Computed values

Crystal & Space group & Case & measured & Theory & Remark & Result \\
\hline
InAlO₃ & R3c, no. 161 & - & - & SevenNet-0+D3(BJ) (machine-learned potential) & - & bulk modulus B 170 GPa \\
LaBiGa₂O₆ & P4/mmm, no. 123 & - & - & SevenNet-0 (machine-learned potential) & - & mean atomic volume 12.0 Å³ per atom \\
MgHgZnTe3 & P3m1 & - & - & SevenNet-l3i5 (machine-learned potential) & without LO-TO splitting & highest phonon wavenumber at q = 0 (without LO–TO splitting) 173 cm⁻¹ \\
HfZr3O8 & I-42m & - & - & GW (G₀W₀@PBEsol) & - & computed bandgap 5.80 eV \\
K2Na2OI2 & I4/mmm & +5.4% shear strain between [100] and [001] & - & DFT-HSE06 & - & computed direct band gap 2.673 eV \\
Zr₂TiS₆ & C2/m, no. 12 & - & - & rev-vdW-DF2 & - & orientationally averaged effective hole mass (harmonic average) 0.625 mₑ \\
MoSSe & P-6m2, no. 187 & -1% uniaxial deformation along [11-20] & MoSSe (P3m1): optical gap 1.68 eV (film, 1 layer, photoluminescence) & r2SCAN+rVV10 & - & computed bandgap 0.82 eV \\
ScBi₂GaO₆ & R-3, no. 148 & - & - & DFT-PBEsol & - & mean atomic volume 12.7 Å³ per atom \\